Computed values

- LaInF4 [C2/c]: r2SCAN density 4.396 g/cm³, mean distance to the nearest neighbour 2.341 Å, lattice constant a 13.97 Å, lattice constant b 5.947 Å, lattice constant c 6.359 Å, β of the conventional cell 109.5 °
- hexagonal AuSb [P6$_{3}$/mmc, #194]: r2SCAN density 11.17 g/cm³, mean distance to the nearest neighbour 2.858 Å, lattice constant a 4.415 Å, lattice constant c 5.611 Å, mean distance from the Sb site to its 6 nearest neighbours 2.910 Å
- trigonal LaZrCo$_{2}$Si$_{2}$ [P$\bar{3}$m1, #164]: r2SCAN density 6.324 g/cm³, mean distance to the nearest neighbour 2.588 Å, lattice constant a 4.148 Å, lattice constant c 7.121 Å, mean distance from the Si site to its 4 nearest neighbours 2.458 Å
- triclinic Mg$_{3}$Hf$_{5}$ZrIn$_{3}$ [P$\bar{1}$, #2]: r2SCAN density 9.092 g/cm³, lattice constant c 7.616 Å, mean distance from Zr to its 12 nearest neighbours 3.118 Å, mean distance from Hf to its 12 nearest neighbours 3.112 Å
- orthorhombic In$_{2}$Ga$_{2}$AlSb$_{5}$ [Imm2, #44]: r2SCAN density 5.315 g/cm³, mean distance to the nearest neighbour 2.693 Å, lattice constant a 4.460 Å, lattice constant b 22.34 Å, lattice constant c 6.303 Å, mean distance from the Sb site to its 4 nearest neighbours 2.734 Å
- hexagonal SrPd$_{2}$Al$_{3}$ [P6/mmm, #191]: r2SCAN density 5.601 g/cm³, mean distance to the nearest neighbour 2.741 Å, lattice constant a 5.577 Å, lattice constant c 4.198 Å, mean distance from the Pd site to its 6 nearest neighbours 2.645 Å
- tetragonal CrMoPt$_{8}$ [P4/m, #83]: r2SCAN density 18.79 g/cm³, mean distance to the nearest neighbour 2.750 Å, lattice constant a 6.216 Å, lattice constant c 3.908 Å, mean distance from the Pt site to its 12 nearest neighbours 2.777 Å
- trigonal SrCoO$_{6}$Cl [P312, #149]: HSE06 density 4.470 g/cm³, mean distance to the nearest neighbour 1.773 Å, lattice constant a 4.714 Å, lattice constant c 5.367 Å, mean distance from the Cl site to its 6 nearest neighbours 1.658 Å
- Sc2O2S [P-3m1]: r2SCAN density 3.783 g/cm³, mean distance to the nearest neighbour 2.228 Å, lattice constant a 3.532 Å, lattice constant c 6.257 Å, mean distance from the S site to its 18 nearest neighbours 3.112 Å
- tetragonal Ba$_{2}$MgSe$_{2}$Cl$_{2}$ [I4/mmm, #139]: r2SCAN density 4.088 g/cm³, mean distance to the nearest neighbour 2.811 Å, lattice constant a 5.188 Å, lattice constant c 15.93 Å, mean distance from the Se site to its 2 nearest neighbours 2.594 Å
- tetragonal Rb$_{2}$PI$_{5}$ [I4mm, #107]: HSE06 density 3.754 g/cm³, mean distance to the nearest neighbour 2.999 Å, lattice constant a 8.535 Å, lattice constant c 10.16 Å, mean distance from the I site to its first shell of neighbours 2.728 Å
- NiCu7 [Fm-3m]: r2SCAN density 9.271 g/cm³, mean distance to the nearest neighbour 2.517 Å, lattice constant a 7.119 Å, mean distance from the Ni site to its 12 nearest neighbours 2.517 Å
- monoclinic RbLiO$_{6}$ [C2/m, #12]: r2SCAN density 2.795 g/cm³, mean distance to the nearest neighbour 1.583 Å, lattice constant a 6.214 Å, lattice constant b 5.501 Å, lattice constant c 6.567 Å, β of the conventional cell 94.28 °
- tetragonal Ba$_{2}$CrO$_{4}$ [I4/mmm, #139]: PBEsol density 6.513 g/cm³, mean distance to the nearest neighbour 2.160 Å, lattice constant a 3.889 Å, lattice constant c 13.17 Å, mean distance from the Cr site to its 6 nearest neighbours 1.941 Å
- Zr2MgAl [Cmmm]: PBEsol density 4.869 g/cm³, mean distance to the nearest neighbour 3.034 Å, lattice constant a 6.171 Å, lattice constant b 8.497 Å, lattice constant c 3.040 Å, mean distance from the Mg site to its 12 nearest neighbours 3.043 Å
- monoclinic K$_{3}$Tl$_{2}$InI$_{6}$ [Cm, #8]: HSE06 density 4.263 g/cm³, mean distance to the nearest neighbour 3.555 Å, lattice constant a 8.523 Å, lattice constant b 14.76 Å, lattice constant c 9.136 Å, β of the conventional cell 108.1 °
- orthorhombic ZrCu$_{2}$ [Cmcm, #63]: r2SCAN density 7.805 g/cm³, mean distance to the nearest neighbour 2.594 Å, lattice constant a 3.581 Å, lattice constant b 11.88 Å, lattice constant c 4.367 Å, mean distance from the Cu site to its first shell of neighbours 2.709 Å
- tetragonal CaSr$_{3}$S$_{4}$ [P4/mmm, #123]: r2SCAN density 3.363 g/cm³, mean distance to the nearest neighbour 2.937 Å, lattice constant a 4.226 Å, lattice constant c 11.93 Å, mean distance from the Ca site to its 6 nearest neighbours 2.960 Å
- rhombohedral Cs$_{2}$K$_{2}$ZnBi$_{2}$ [R$\bar{3}$m, #166]: HSE06 density 3.881 g/cm³, mean distance to the nearest neighbour 3.246 Å, lattice constant a 6.473 Å, lattice constant c 29.27 Å, mean distance from Bi to its nearest neighbour 2.577 Å
- trigonal Mo$_{2}$Si [P$\bar{3}$1m, #162]: PBEsol density 7.050 g/cm³, mean distance to the nearest neighbour 2.400 Å, lattice constant a 5.770 Å, lattice constant c 5.392 Å, mean distance from the Si site to its 6 nearest neighbours 2.462 Å
- triclinic Al$_{2}$Sn$_{4}$O$_{11}$ [P$\bar{1}$, #2]: rVV10 density 5.279 g/cm³, mean distance to the nearest neighbour 1.952 Å, lattice constant a 4.087 Å, lattice constant b 5.603 Å, lattice constant c 10.58 Å, mean distance from Sn to its 4 nearest neighbours 2.084 Å
- MgS2 [Pnnm]: r2SCAN density 2.518 g/cm³, mean distance to the nearest neighbour 2.253 Å, lattice constant a 4.933 Å, lattice constant b 6.112 Å, lattice constant c 3.869 Å, mean distance from the S site to its 4 nearest neighbours 2.468 Å
- orthorhombic SrAgAsO$_{4}$ [Cmcm, #63]: HSE06 density 5.168 g/cm³, mean distance to the nearest neighbour 1.894 Å, lattice constant a 6.125 Å, lattice constant b 9.711 Å, lattice constant c 7.225 Å, mean distance from the Sr site to its 6 nearest neighbours 2.504 Å
- W3S8O [Cmmm]: r2SCAN density 4.336 g/cm³, mean distance to the nearest neighbour 2.269 Å, lattice constant a 9.101 Å, lattice constant b 15.68 Å, lattice constant c 4.422 Å, mean distance from O to its 2 nearest neighbours 2.211 Å
- monoclinic V$_{2}$Pt$_{2}$S$_{6}$TeSe [Cm, #8]: r2SCAN+D3(BJ) density 6.289 g/cm³, mean distance to the nearest neighbour 2.357 Å, lattice constant a 11.50 Å, lattice constant b 7.029 Å, lattice constant c 7.924 Å, β of the conventional cell 132.7 °
- tetragonal Be$_{2}$CuScTe$_{4}$ [I$\bar{4}$2m, #121]: r2SCAN density 5.003 g/cm³, mean distance to the nearest neighbour 2.536 Å, lattice constant a 5.823 Å, lattice constant c 12.47 Å, mean distance from the Sc site to its 4 nearest neighbours 2.777 Å
- rock-salt calcium oxide [Fm$\bar{3}$m, #225], uniaxially strained by -1.5% along [110]: r2SCAN density 3.377 g/cm³, mean distance to the nearest neighbour 2.392 Å, shortest distance from Ca to its first shell of neighbours 2.392 Å, longest distance from Ca to its first shell of neighbours 2.411 Å, mean transverse strain 0.334 %; vs experimental value: unstrained CaO (lime, cubic, Fm-3m): density = 3.3 g/cm³
- OsPdBi [F-43m]: r2SCAN density 13.84 g/cm³, mean distance to the nearest neighbour 2.701 Å, lattice constant a 6.237 Å, mean distance from the Bi site to its 8 nearest neighbours 2.701 Å
- tetragonal Zr$_{3}$AuZn$_{2}$ [P4/mmm, #123]: PBEsol density 9.075 g/cm³, mean distance to the nearest neighbour 2.865 Å, lattice constant a 3.271 Å, lattice constant c 10.29 Å, mean distance from the Au site to its 8 nearest neighbours 2.936 Å
- B2 zirconium cobalt: r2SCAN (remark: not the ground state) density 7.542 g/cm³, mean distance to the nearest neighbour 2.779 Å, lattice constant a 3.209 Å, mean distance from the Zr site to its 8 nearest neighbours 2.779 Å; vs experimental value: density = 7.7 g/cm³, a = 3.197 Å (B2)
- AlTaO4 [C2/m]: r2SCAN density 6.406 g/cm³, mean distance to the nearest neighbour 1.863 Å, lattice constant a 12.13 Å, lattice constant b 3.778 Å, lattice constant c 6.457 Å, β of the conventional cell 107.7 °; vs experimental value: a = 12.135, b = 3.776, c = 6.449 Å (database entry for the structure in Z. Anorg. Allg. Chem. 596, on the paper's own axes); AlTaO4 (alumotantite, Pbcn): density = 7.47 g/cm³
- monoclinic NiWB$_{2}$ [Pm, #6]: r2SCAN density 11.81 g/cm³, mean distance to the nearest neighbour 2.031 Å, mean distance from W to its 7 nearest neighbours 2.277 Å, mean distance from Ni to its 7 nearest neighbours 2.246 Å